Relaxed structures from a DFT study of interstitial Ti in MoTe2 (P63/mmc)

They can include metastable forms and reference structures, such as a clean host or a free molecule. Learned potentials proposed many of the starting structures, and made any amorphous part.

A periodic cell (Mo18Te36Ti, charge +4), relaxed in r2SCAN+rVV10 with forces of up to 0.10 eV/Å left:
55
Lattice="10.6266 0 0 5.3133 9.2029 0 0 0 14.1809" pbc="T T T"
Ti 10.617 0.01 0.047
Te 5.314 1.028 1.733
Te 3.543 4.098 1.73
Te 7.091 4.099 1.701
Te 10.634 4.122 1.73
Te 8.885 7.154 1.737
Te 12.376 7.151 1.736
Te 1.82 1.046 1.753
Te 8.803 1.051 1.757
Te 5.315 7.108 1.757
Mo 3.555 2.057 3.524
Mo 7.06 2.075 3.519
Mo 10.626 2.074 3.511
Mo 5.324 5.084 3.519
Mo 8.837 5.099 3.526
Mo 12.403 5.111 3.538
Mo 7.106 8.165 3.517
Mo 10.629 8.193 3.543
Mo 14.137 8.16 3.521
Te 1.772 1.028 5.309
Te 5.319 1.045 5.339
Te 8.855 1.032 5.305
Te 3.556 4.096 5.336
Te 7.084 4.095 5.342
Te 10.626 4.092 5.329
Te 5.318 7.158 5.312
Te 8.854 7.159 5.331
Te 12.405 7.165 5.345
Te 3.536 2.038 8.825
Te 7.086 2.042 8.839
Te 5.313 5.101 8.835
Te 8.861 5.113 8.842
Te 12.378 5.11 8.845
Te 10.619 8.153 8.844
Te 10.622 2.049 8.859
Te 7.088 8.172 8.859
Te 14.164 8.174 8.859
Mo 1.801 1.041 10.643
Mo 5.311 1.013 10.628
Mo 3.537 4.092 10.632
Mo 7.101 4.102 10.644
Mo 5.318 7.123 10.643
Mo 8.836 1.038 10.651
Mo 10.617 4.109 10.664
Mo 8.868 7.138 10.663
Mo 12.39 7.149 10.657
Te 3.559 2.05 12.431
Te 7.058 2.047 12.432
Te 10.631 2.066 12.425
Te 5.306 5.085 12.437
Te 12.4 5.105 12.443
Te 7.096 8.166 12.424
Te 10.626 8.178 12.44
Te 14.156 8.161 12.423
Te 8.844 5.105 12.471

A periodic cell (Mo18Te36Ti, charge +2, atomic moments summing to 1.7 μB), relaxed in r2SCAN+rVV10:
55
Lattice="10.6266 0 0 5.3133 9.2029 0 0 0 14.1809" pbc="T T T"
Ti 0 0 -0.001
Te 1.797 1.039 1.849
Te 5.313 1.028 1.78
Te 8.829 1.043 1.843
Te 3.544 4.096 1.777
Te 7.087 4.096 1.769
Te 10.629 4.1 1.783
Te 5.318 7.134 1.846
Te 8.862 7.161 1.785
Te 12.398 7.162 1.785
Mo 3.562 2.062 3.584
Mo 7.061 2.064 3.582
Mo 10.622 2.071 3.607
Mo 5.315 5.087 3.581
Mo 8.849 5.111 3.578
Mo 12.398 5.114 3.579
Mo 7.105 8.168 3.61
Mo 10.626 8.184 3.581
Mo 14.147 8.171 3.607
Te 1.784 1.035 5.386
Te 5.316 1.031 5.382
Te 8.844 1.035 5.387
Te 3.545 4.097 5.382
Te 7.086 4.094 5.383
Te 10.628 4.108 5.384
Te 5.316 7.148 5.387
Te 8.87 7.155 5.387
Te 12.39 7.157 5.387
Te 3.549 2.046 8.787
Te 7.069 2.049 8.786
Te 10.624 2.055 8.787
Te 5.312 5.094 8.79
Te 8.854 5.108 8.791
Te 12.394 5.106 8.792
Te 7.095 8.167 8.788
Te 10.623 8.172 8.792
Te 14.154 8.168 8.789
Mo 1.792 1.031 10.567
Mo 5.313 1.019 10.592
Mo 8.835 1.036 10.564
Mo 3.541 4.089 10.594
Mo 7.09 4.091 10.596
Mo 10.625 4.115 10.594
Mo 5.317 7.132 10.567
Mo 8.878 7.139 10.593
Mo 12.377 7.141 10.591
Te 10.622 2.068 12.329
Te 7.109 8.16 12.332
Te 14.144 8.165 12.325
Te 3.542 2.041 12.389
Te 7.077 2.042 12.389
Te 5.311 5.103 12.391
Te 8.852 5.107 12.406
Te 12.396 5.108 12.398
Te 10.626 8.175 12.394

A periodic cell (Mo18Te36Ti), relaxed in r2SCAN+rVV10:
55
Lattice="10.6266 0 0 5.3133 9.2029 0 0 0 14.1809" pbc="T T T"
Te 10.629 4.205 1.607
Te 8.952 7.105 1.602
Te 12.325 7.114 1.58
Te 8.825 1.057 1.75
Te 3.529 4.104 1.749
Te 7.103 4.102 1.722
Te 1.805 1.045 1.753
Te 5.318 1.003 1.754
Te 5.326 7.113 1.75
Mo 3.57 2.063 3.528
Mo 7.054 2.08 3.525
Mo 10.633 2.428 3.529
Mo 5.327 5.065 3.527
Mo 8.896 5.139 3.527
Mo 12.34 5.171 3.529
Mo 7.422 7.994 3.527
Mo 13.829 7.982 3.528
Mo 10.647 8.088 3.526
Ti 15.931 9.194 3.531
Te 1.807 1.046 5.305
Te 5.319 1.002 5.301
Te 8.822 1.058 5.306
Te 3.53 4.103 5.309
Te 7.102 4.1 5.33
Te 5.326 7.109 5.307
Te 10.629 4.205 5.448
Te 8.951 7.104 5.453
Te 12.325 7.114 5.475
Te 3.542 2.045 8.823
Te 7.081 2.043 8.825
Te 10.625 2.043 8.828
Te 5.311 5.11 8.823
Te 8.849 5.11 8.837
Te 12.4 5.111 8.836
Te 7.082 8.182 8.827
Te 10.625 8.185 8.838
Te 14.171 8.183 8.83
Mo 1.776 1.028 10.622
Mo 5.315 1.032 10.622
Mo 8.856 1.03 10.623
Mo 3.55 4.089 10.621
Mo 7.08 4.089 10.621
Mo 10.629 4.09 10.622
Mo 5.318 7.158 10.62
Mo 8.855 7.163 10.622
Mo 12.404 7.163 10.622
Te 3.542 2.045 12.419
Te 7.081 2.045 12.42
Te 10.626 2.043 12.416
Te 5.311 5.111 12.418
Te 8.849 5.109 12.407
Te 12.402 5.109 12.407
Te 7.081 8.182 12.415
Te 10.626 8.184 12.408
Te 14.173 8.181 12.414

A periodic cell (Mo18Te36Ti, charge -2), relaxed in r2SCAN+rVV10:
55
Lattice="10.6266 0 0 5.3133 9.2029 0 0 0 14.1809" pbc="T T T"
Te 10.634 4.184 1.587
Te 8.944 7.114 1.583
Te 12.302 7.101 1.595
Te 5.329 1.016 1.736
Te 8.824 1.039 1.746
Te 3.531 4.114 1.744
Te 5.31 7.117 1.742
Te 1.805 1.043 1.778
Te 7.134 4.122 1.763
Mo 3.602 2.078 3.525
Mo 7.053 2.06 3.528
Mo 10.611 2.433 3.531
Mo 5.31 5.076 3.527
Mo 12.31 5.133 3.531
Mo 8.996 5.19 3.528
Mo 7.417 7.967 3.525
Mo 13.814 7.971 3.528
Mo 10.605 8.106 3.526
Ti 15.916 9.181 3.531
Te 1.81 1.043 5.276
Te 5.327 1.01 5.314
Te 8.821 1.039 5.312
Te 3.537 4.108 5.315
Te 7.135 4.118 5.293
Te 5.312 7.118 5.317
Te 10.629 4.185 5.474
Te 8.946 7.118 5.469
Te 12.299 7.106 5.463
Te 7.078 2.05 8.806
Te 10.625 2.046 8.833
Te 3.548 2.05 8.813
Te 5.31 5.104 8.806
Te 8.837 5.105 8.829
Te 12.406 5.111 8.838
Te 7.081 8.18 8.834
Te 10.625 8.187 8.839
Te 14.18 8.185 8.835
Mo 1.793 1.04 10.622
Mo 5.317 1.048 10.618
Mo 8.842 1.048 10.621
Mo 3.566 4.084 10.623
Mo 7.064 4.082 10.62
Mo 10.614 4.101 10.62
Mo 5.325 7.129 10.621
Mo 8.857 7.142 10.624
Mo 12.403 7.163 10.622
Te 3.55 2.05 12.428
Te 7.077 2.047 12.432
Te 10.624 2.044 12.413
Te 5.314 5.103 12.438
Te 8.839 5.101 12.413
Te 12.404 5.11 12.405
Te 7.082 8.18 12.409
Te 10.627 8.19 12.405
Te 14.179 8.186 12.41

A periodic cell (Mo18Te36Ti, charge +1, atomic moments summing to 0.9 μB), relaxed in r2SCAN+rVV10:
55
Lattice="10.6266 0 0 5.3133 9.2029 0 0 0 14.1809" pbc="T T T"
Te 10.634 4.213 1.602
Te 8.961 7.106 1.594
Te 12.335 7.123 1.561
Te 5.31 0.994 1.724
Te 3.516 4.099 1.728
Te 7.095 4.095 1.732
Te 1.811 1.045 1.754
Te 8.823 1.06 1.752
Te 5.327 7.108 1.752
Mo 3.597 2.07 3.526
Mo 7.017 2.054 3.524
Mo 10.641 2.439 3.528
Mo 5.293 5.047 3.526
Mo 8.895 5.142 3.527
Mo 12.353 5.184 3.528
Mo 7.437 7.993 3.526
Mo 13.82 7.98 3.527
Mo 10.66 8.104 3.526
Ti 15.929 9.192 3.529
Te 1.812 1.048 5.301
Te 5.311 0.995 5.327
Te 8.821 1.061 5.301
Te 3.519 4.097 5.325
Te 7.094 4.094 5.319
Te 5.329 7.106 5.301
Te 10.635 4.213 5.453
Te 8.961 7.107 5.46
Te 12.335 7.123 5.493
Te 3.541 2.044 8.825
Te 7.082 2.044 8.826
Te 10.626 2.044 8.829
Te 5.311 5.11 8.823
Te 8.847 5.109 8.839
Te 12.401 5.111 8.839
Te 7.082 8.182 8.828
Te 10.626 8.185 8.84
Te 14.173 8.184 8.831
Mo 1.775 1.027 10.623
Mo 5.315 1.034 10.623
Mo 8.857 1.031 10.624
Mo 3.552 4.089 10.622
Mo 7.077 4.088 10.622
Mo 10.629 4.091 10.623
Mo 5.319 7.157 10.621
Mo 8.855 7.163 10.623
Mo 12.405 7.164 10.623
Te 3.541 2.045 12.42
Te 7.081 2.045 12.421
Te 10.627 2.043 12.418
Te 5.311 5.111 12.419
Te 8.847 5.109 12.407
Te 12.402 5.109 12.407
Te 7.081 8.181 12.416
Te 10.627 8.184 12.408
Te 14.174 8.182 12.414

A periodic cell (Mo18Te36Ti, charge +1, atomic moments summing to 2.6 μB), relaxed in r2SCAN+rVV10:
55
Lattice="10.6266 0 0 5.3133 9.2029 0 0 0 14.1809" pbc="T T T"
Te 5.315 1.026 1.788
Te 3.543 4.098 1.788
Te 7.091 4.099 1.779
Te 10.628 4.092 1.798
Te 8.854 7.164 1.799
Te 12.402 7.165 1.804
Te 1.767 1.024 1.884
Te 8.863 1.024 1.879
Te 5.315 7.173 1.88
Mo 3.562 2.058 3.591
Mo 7.065 2.062 3.588
Mo 10.622 2.084 3.649
Mo 5.316 5.094 3.589
Mo 8.858 5.116 3.591
Mo 12.392 5.113 3.592
Mo 10.622 8.18 3.593
Mo 7.115 8.16 3.65
Mo 14.135 8.165 3.651
Te 1.792 1.038 5.41
Te 5.318 1.03 5.386
Te 8.837 1.039 5.413
Te 3.547 4.095 5.385
Te 7.087 4.095 5.385
Te 10.628 4.125 5.41
Te 5.315 7.141 5.414
Te 8.884 7.146 5.413
Te 12.37 7.146 5.413
Te 3.569 2.057 8.761
Te 7.055 2.057 8.761
Te 10.625 2.06 8.76
Te 5.311 5.078 8.764
Te 8.852 5.108 8.79
Te 12.391 5.108 8.789
Te 7.103 8.164 8.761
Te 10.621 8.173 8.79
Te 14.146 8.165 8.764
Mo 1.804 1.038 10.524
Mo 8.825 1.043 10.524
Mo 5.318 7.119 10.525
Mo 5.317 1.023 10.581
Mo 3.547 4.09 10.582
Mo 7.081 4.087 10.584
Mo 10.623 4.108 10.585
Mo 8.874 7.141 10.586
Mo 12.378 7.145 10.584
Te 10.625 2.029 12.294
Te 7.077 8.179 12.295
Te 14.174 8.18 12.29
Te 3.538 2.038 12.37
Te 7.086 2.038 12.375
Te 5.311 5.112 12.376
Te 8.848 5.103 12.395
Te 12.396 5.106 12.386
Te 10.624 8.177 12.387
Ti 0 0 14.178

A periodic cell (Mo18Te36Ti, charge +3, atomic moments summing to 0.9 μB), relaxed in r2SCAN+rVV10 with forces of up to 0.11 eV/Å left:
55
Lattice="10.6266 0 0 5.3133 9.2029 0 0 0 14.1809" pbc="T T T"
Ti 15.922 9.194 0.035
Te 3.533 4.09 1.748
Te 7.088 4.096 1.734
Te 1.788 1.036 1.804
Te 5.303 1.022 1.751
Te 8.836 1.081 1.793
Te 10.63 4.115 1.753
Te 5.351 7.117 1.795
Te 8.876 7.155 1.756
Te 12.386 7.157 1.755
Mo 3.549 2.053 3.548
Mo 7.053 2.061 3.54
Mo 5.309 5.08 3.539
Mo 14.156 8.174 3.533
Mo 10.624 2.085 3.569
Mo 8.845 5.107 3.551
Mo 12.398 5.112 3.554
Mo 7.114 8.161 3.569
Mo 10.625 8.187 3.558
Te 8.845 1.03 5.335
Te 5.311 7.148 5.336
Te 12.414 7.171 5.348
Te 1.777 1.03 5.352
Te 5.314 1.036 5.355
Te 3.546 4.093 5.353
Te 7.079 4.09 5.351
Te 10.629 4.113 5.363
Te 8.871 7.154 5.364
Te 3.532 2.036 8.818
Te 7.069 2.049 8.807
Te 10.628 2.056 8.831
Te 5.312 5.09 8.81
Te 8.865 5.115 8.832
Te 12.388 5.11 8.825
Te 7.096 8.171 8.832
Te 10.624 8.164 8.823
Te 14.161 8.171 8.822
Mo 1.787 1.03 10.623
Mo 5.315 1.017 10.612
Mo 8.829 1.041 10.6
Mo 3.542 4.091 10.617
Mo 7.094 4.094 10.621
Mo 10.633 4.113 10.641
Mo 5.318 7.122 10.602
Mo 8.88 7.15 10.64
Mo 12.391 7.15 10.631
Te 3.55 2.044 12.413
Te 7.066 2.047 12.414
Te 10.6 2.057 12.383
Te 5.31 5.091 12.417
Te 8.851 5.106 12.438
Te 12.407 5.11 12.427
Te 7.085 8.146 12.386
Te 10.634 8.184 12.424
Te 14.161 8.172 12.369

A periodic cell (Mo18Te36Ti, charge +4), relaxed in r2SCAN+rVV10:
55
Lattice="10.6266 0 0 5.3133 9.2029 0 0 0 14.1809" pbc="T T T"
Te 8.858 1.016 1.747
Te 1.757 0.995 1.809
Te 5.304 1.015 1.756
Te 3.543 4.083 1.785
Te 7.079 4.079 1.825
Te 10.601 4.082 1.804
Te 5.31 7.145 1.82
Te 8.837 7.14 1.81
Te 12.394 7.143 1.762
Mo 3.542 2.03 3.588
Mo 7.089 1.961 3.578
Mo 10.591 2.019 3.599
Mo 5.274 5.083 3.625
Mo 8.86 5.099 3.634
Mo 12.389 5.1 3.587
Mo 7.079 8.17 3.634
Mo 10.644 8.185 3.574
Mo 14.121 8.21 3.578
Te 7.071 3.934 5.343
Te 1.767 1.037 5.393
Te 5.307 1.005 5.385
Te 8.85 1.009 5.417
Te 3.506 4.062 5.4
Te 10.646 4.067 5.398
Te 5.188 7.205 5.356
Te 8.963 7.213 5.37
Te 12.391 7.151 5.376
Ti 7.073 6.098 6.81
Te 3.561 2.017 8.804
Te 7.093 2.008 8.826
Te 10.628 2.012 8.795
Te 5.36 5.108 8.836
Te 8.831 5.107 8.817
Te 12.407 5.095 8.812
Te 7.096 8.12 8.823
Te 10.641 8.157 8.829
Te 14.171 8.155 8.823
Mo 1.786 1.006 10.581
Mo 5.319 1.003 10.617
Mo 8.879 1.001 10.611
Mo 7.108 4.047 10.627
Mo 3.552 4.063 10.582
Mo 10.638 4.064 10.578
Mo 8.883 7.142 10.627
Mo 12.412 7.132 10.618
Mo 5.313 7.154 10.627
Te 3.533 2.028 12.399
Te 7.097 2.01 12.421
Te 10.654 2.028 12.393
Te 5.315 5.082 12.403
Te 8.879 5.081 12.411
Te 12.403 5.065 12.393
Te 7.097 8.17 12.41
Te 10.639 8.157 12.425
Te 14.172 8.159 12.423

A periodic cell (Mo18Te36Ti, charge +3, atomic moments summing to 0.9 μB), relaxed in r2SCAN+rVV10 with forces of up to 0.20 eV/Å left:
55
Lattice="10.6266 0 0 5.3133 9.2029 0 0 0 14.1809" pbc="T T T"
Ti 3.544 0.004 0.107
Te 5.377 1.04 1.841
Te 8.877 1.032 1.785
Te 1.755 1.085 1.828
Te 3.579 4.117 1.783
Te 7.115 4.099 1.78
Te 10.661 4.102 1.768
Te 8.941 7.109 1.841
Te 5.339 7.164 1.783
Te 12.451 7.163 1.791
Mo 3.574 2.08 3.592
Mo 7.128 2.067 3.588
Mo 10.628 2.075 3.583
Mo 5.353 5.117 3.583
Mo 8.892 5.081 3.586
Mo 12.423 5.11 3.584
Mo 7.109 8.176 3.572
Mo 10.694 8.171 3.615
Mo 14.206 8.192 3.589
Te 1.799 1.035 5.372
Te 5.353 1.038 5.39
Te 8.888 1.038 5.39
Te 3.583 4.104 5.387
Te 7.119 4.101 5.393
Te 10.662 4.099 5.398
Te 5.363 7.171 5.381
Te 8.892 7.155 5.381
Te 12.455 7.153 5.398
Te 3.569 2.087 8.841
Te 7.11 2.075 8.841
Te 10.637 2.083 8.83
Te 5.329 5.139 8.844
Te 8.878 5.131 8.841
Te 7.098 8.2 8.849
Te 10.664 8.198 8.841
Te 14.191 8.194 8.847
Te 12.43 5.142 8.852
Mo 8.884 1.046 10.638
Mo 1.773 1.077 10.616
Mo 5.355 1.056 10.627
Mo 7.102 4.129 10.643
Mo 10.657 4.123 10.646
Mo 8.893 7.163 10.628
Mo 3.578 4.139 10.658
Mo 5.322 7.168 10.651
Mo 12.441 7.18 10.654
Te 3.556 2.076 12.4
Te 7.111 2.074 12.434
Te 10.637 2.077 12.437
Te 8.878 5.13 12.441
Te 7.094 8.214 12.379
Te 10.665 8.197 12.41
Te 14.197 8.21 12.446
Te 5.343 5.138 12.457
Te 12.422 5.137 12.456

A periodic cell (Mo18Te36Ti, charge -1, atomic moments summing to 0.9 μB), relaxed in r2SCAN+rVV10:
55
Lattice="10.6266 0 0 5.3133 9.2029 0 0 0 14.1809" pbc="T T T"
Te 3.583 4.157 1.62
Te 5.277 7.044 1.581
Te 12.543 7.038 1.559
Te 10.711 4.024 1.734
Te 7.122 4.061 1.737
Te 8.909 0.924 1.79
Te 1.821 0.963 1.762
Te 5.39 1.039 1.765
Te 8.893 7.024 1.766
Mo 10.673 2.008 3.538
Mo 7.168 2.062 3.539
Mo 3.601 2.391 3.539
Mo 8.929 4.961 3.54
Mo 5.289 5.119 3.54
Mo 12.498 5.069 3.541
Mo 6.785 7.875 3.54
Ti 11.105 7.918 3.54
Mo 14.265 7.977 3.54
Mo 8.959 9.089 3.536
Te 8.908 0.924 5.286
Te 1.823 0.965 5.311
Te 5.394 1.028 5.31
Te 10.71 4.021 5.348
Te 7.122 4.059 5.345
Te 8.896 7.027 5.313
Te 3.583 4.158 5.459
Te 5.273 7.046 5.498
Te 12.54 7.039 5.522
Te 3.54 2.038 8.84
Te 7.085 2.039 8.832
Te 10.625 2.036 8.831
Te 5.316 5.105 8.849
Te 8.856 5.104 8.832
Te 12.392 5.103 8.849
Te 7.087 8.175 8.844
Te 10.624 8.178 8.837
Te 14.17 8.181 8.849
Mo 1.77 1.024 10.634
Mo 5.317 1.025 10.634
Mo 8.858 1.029 10.634
Mo 3.544 4.083 10.633
Mo 7.095 4.082 10.632
Mo 10.622 4.079 10.633
Mo 8.862 7.15 10.632
Mo 5.318 7.157 10.635
Mo 12.399 7.158 10.633
Te 3.539 2.038 12.43
Te 7.086 2.04 12.435
Te 10.624 2.038 12.438
Te 5.317 5.103 12.417
Te 8.856 5.104 12.431
Te 12.391 5.103 12.418
Te 7.089 8.174 12.425
Te 10.624 8.178 12.426
Te 14.169 8.181 12.421

A periodic cell (Mo18Te36Ti, charge -2), relaxed in r2SCAN+rVV10:
55
Lattice="10.6266 0 0 5.3133 9.2029 0 0 0 14.1809" pbc="T T T"
Te 1.778 1.012 1.77
Te 5.315 1.023 1.776
Te 8.857 1.026 1.771
Te 3.534 4.083 1.775
Te 7.076 4.093 1.776
Te 10.618 4.081 1.777
Te 5.311 7.163 1.776
Te 8.851 7.153 1.774
Te 12.398 7.156 1.789
Mo 3.54 2.037 3.574
Mo 7.084 2.039 3.572
Mo 10.628 2.03 3.574
Mo 5.297 5.113 3.573
Mo 8.848 5.11 3.573
Mo 12.389 5.097 3.571
Mo 7.085 8.172 3.575
Mo 10.614 8.176 3.575
Mo 14.168 8.187 3.575
Te 1.777 1.014 5.379
Te 5.317 1.024 5.372
Te 8.856 1.027 5.377
Te 3.533 4.084 5.37
Te 7.075 4.092 5.368
Te 10.619 4.081 5.365
Te 5.31 7.163 5.371
Te 8.851 7.151 5.377
Te 12.398 7.151 5.356
Te 10.722 8.174 8.677
Te 8.98 5.112 8.794
Te 5.161 5.23 8.791
Te 12.307 5.189 8.769
Te 14.106 8.25 8.786
Te 10.748 2.041 8.854
Te 7.249 2.092 8.921
Te 3.699 2.095 8.952
Te 7.136 8.103 8.989
Mo 5.539 0.71 10.665
Mo 1.847 1.048 10.666
Mo 9.043 1.005 10.666
Mo 5.613 3.293 10.664
Mo 10.751 4.073 10.667
Mo 3.288 4.353 10.668
Ti 7.145 5.641 10.655
Mo 12.337 7.176 10.664
Mo 5.062 7.257 10.665
Mo 9.233 7.256 10.662
Te 7.136 8.101 12.334
Te 3.697 2.099 12.38
Te 7.243 2.087 12.411
Te 10.746 2.043 12.479
Te 8.973 5.115 12.528
Te 5.166 5.232 12.536
Te 14.105 8.245 12.543
Te 12.305 5.191 12.565
Te 10.716 8.173 12.651

A periodic cell (Mo18Te36Ti, charge -1, atomic moments summing to 0.9 μB), relaxed in r2SCAN+rVV10:
55
Lattice="10.6266 0 0 5.3133 9.2029 0 0 0 14.1809" pbc="T T T"
Te 1.776 1.014 1.77
Te 5.312 1.024 1.778
Te 8.856 1.026 1.776
Te 3.534 4.083 1.776
Te 7.076 4.093 1.777
Te 10.62 4.081 1.78
Te 5.312 7.162 1.779
Te 8.849 7.154 1.777
Te 12.397 7.156 1.791
Mo 3.537 2.037 3.574
Mo 7.081 2.04 3.572
Mo 10.628 2.031 3.574
Mo 5.298 5.111 3.573
Mo 8.848 5.108 3.573
Mo 12.389 5.097 3.572
Mo 7.083 8.174 3.575
Mo 10.613 8.177 3.574
Mo 14.168 8.184 3.574
Te 1.776 1.015 5.379
Te 5.314 1.024 5.369
Te 8.855 1.026 5.371
Te 3.533 4.083 5.368
Te 7.075 4.091 5.367
Te 10.621 4.08 5.364
Te 5.311 7.162 5.369
Te 8.85 7.152 5.373
Te 12.397 7.153 5.353
Te 10.723 8.171 8.679
Te 8.982 5.118 8.782
Te 5.176 5.226 8.788
Te 12.315 5.202 8.769
Te 14.12 8.246 8.768
Te 7.224 2.052 8.899
Te 10.729 2.054 8.863
Te 3.679 2.1 8.954
Te 7.136 8.107 8.989
Mo 5.514 0.715 10.664
Mo 1.839 1.05 10.664
Mo 9.024 0.979 10.665
Mo 5.633 3.291 10.664
Mo 10.744 4.097 10.667
Mo 3.3 4.36 10.666
Ti 7.185 5.643 10.66
Mo 9.232 7.244 10.662
Mo 12.381 7.205 10.665
Mo 5.058 7.258 10.664
Te 7.136 8.106 12.334
Te 3.679 2.1 12.374
Te 7.224 2.052 12.431
Te 10.731 2.051 12.469
Te 8.98 5.119 12.547
Te 5.178 5.227 12.538
Te 12.315 5.201 12.563
Te 14.119 8.243 12.562
Te 10.72 8.168 12.65

A periodic cell (Mo18Te36Ti, charge -1, atomic moments summing to 0.9 μB), relaxed in r2SCAN+rVV10:
55
Lattice="10.6266 0 0 5.3133 9.2029 0 0 0 14.1809" pbc="T T T"
Te 10.632 4.193 1.598
Te 8.949 7.109 1.594
Te 12.313 7.106 1.586
Te 7.122 4.117 1.741
Te 5.317 7.117 1.749
Te 1.803 1.042 1.766
Te 5.322 1.007 1.751
Te 8.825 1.047 1.75
Te 3.529 4.109 1.75
Mo 3.58 2.07 3.528
Mo 7.054 2.081 3.527
Mo 10.624 2.43 3.531
Mo 5.324 5.065 3.529
Mo 8.954 5.169 3.529
Mo 12.318 5.156 3.53
Mo 7.422 7.981 3.527
Mo 13.814 7.974 3.528
Mo 10.626 8.086 3.528
Ti 15.921 9.186 3.531
Te 1.806 1.043 5.291
Te 5.324 1.005 5.303
Te 8.822 1.047 5.307
Te 3.531 4.106 5.311
Te 7.123 4.113 5.314
Te 5.317 7.116 5.31
Te 10.63 4.194 5.463
Te 8.948 7.112 5.462
Te 12.312 7.108 5.472
Te 3.542 2.045 8.819
Te 7.081 2.046 8.818
Te 10.625 2.043 8.827
Te 5.312 5.109 8.818
Te 8.849 5.111 8.835
Te 12.403 5.111 8.834
Te 7.08 8.181 8.826
Te 10.626 8.186 8.835
Te 14.172 8.183 8.829
Mo 1.776 1.029 10.621
Mo 5.315 1.035 10.62
Mo 8.854 1.032 10.621
Mo 3.553 4.087 10.621
Mo 7.078 4.088 10.62
Mo 10.629 4.09 10.621
Mo 5.318 7.153 10.62
Mo 8.856 7.163 10.622
Mo 12.403 7.163 10.622
Te 3.543 2.045 12.421
Te 7.081 2.046 12.421
Te 10.625 2.042 12.417
Te 5.312 5.11 12.421
Te 8.849 5.109 12.407
Te 12.403 5.109 12.407
Te 7.081 8.181 12.415
Te 10.627 8.187 12.409
Te 14.173 8.182 12.414

A periodic cell (Mo18Te36Ti, charge +1, atomic moments summing to 2.7 μB), relaxed in r2SCAN+rVV10 with forces of up to 0.14 eV/Å left:
55
Lattice="10.6266 0 0 5.3133 9.2029 0 0 0 14.1809" pbc="T T T"
Te 1.773 1.017 1.772
Te 5.311 1.028 1.782
Te 8.855 1.028 1.781
Te 3.534 4.085 1.78
Te 7.074 4.094 1.78
Te 10.622 4.082 1.786
Te 5.311 7.164 1.783
Te 8.849 7.159 1.785
Te 12.396 7.157 1.796
Mo 3.533 2.039 3.575
Mo 7.078 2.045 3.574
Mo 10.628 2.032 3.576
Mo 5.297 5.111 3.574
Mo 8.845 5.108 3.574
Mo 12.389 5.1 3.574
Mo 7.077 8.181 3.575
Mo 10.615 8.181 3.575
Mo 14.167 8.185 3.574
Te 1.773 1.018 5.38
Te 5.312 1.029 5.368
Te 8.855 1.028 5.367
Te 3.533 4.086 5.368
Te 7.073 4.094 5.367
Te 10.622 4.083 5.36
Te 5.309 7.163 5.365
Te 8.848 7.157 5.364
Te 12.396 7.155 5.351
Te 9.004 5.148 8.728
Te 10.729 8.175 8.675
Te 14.126 8.236 8.728
Te 5.183 5.236 8.798
Te 12.326 5.207 8.769
Te 3.671 2.096 8.947
Te 7.22 2.051 8.882
Te 10.704 2.052 8.87
Te 7.14 8.106 8.975
Mo 5.523 0.712 10.663
Mo 8.986 0.919 10.664
Mo 1.827 1.039 10.663
Mo 5.641 3.274 10.664
Mo 10.692 4.141 10.665
Mo 3.298 4.344 10.665
Ti 7.26 5.5 10.661
Mo 9.215 7.244 10.662
Mo 12.405 7.226 10.664
Mo 5.058 7.304 10.662
Te 7.14 8.104 12.347
Te 7.22 2.05 12.449
Te 3.671 2.095 12.381
Te 10.706 2.051 12.459
Te 5.184 5.237 12.528
Te 9.001 5.149 12.598
Te 12.326 5.207 12.56
Te 14.128 8.235 12.598
Te 10.729 8.174 12.652
